Computed values

GFN1-xTB (tight binding) gives w-BAs (biaxial ε_∥ = -0.5%, (10-10) plane) an average volume per atom of 13.0 Å³ per atom. As measured, unstrained BAs (F-43m) has a volume of 13.63 Å³/atom (diffraction).

PBEsol predicts that Nb2IrCo5 in #38 has a formation energy of -0.28 eV per atom.

PBEsol predicts that MgCd4SeTe4 in #44 has an average volume per atom of 32.6 Å³ per atom.

DD-PBE0 predicts that Rb2KTeH in #123 (+3% [100] uniaxial strain, lateral dimensions fixed) has a calculated band gap of 4.09 eV.